DFT-PBEsol predicts that cubic perovskite PbSnO₃ (at 8 GPa) (remark: doubtful) has a calculated bandgap energy of 2.07 eV. In experiments on PbSnO3 (Fd-3m) at ambient pressure, the band gap is 2.8 eV (powder, UV-vis diffuse reflectance).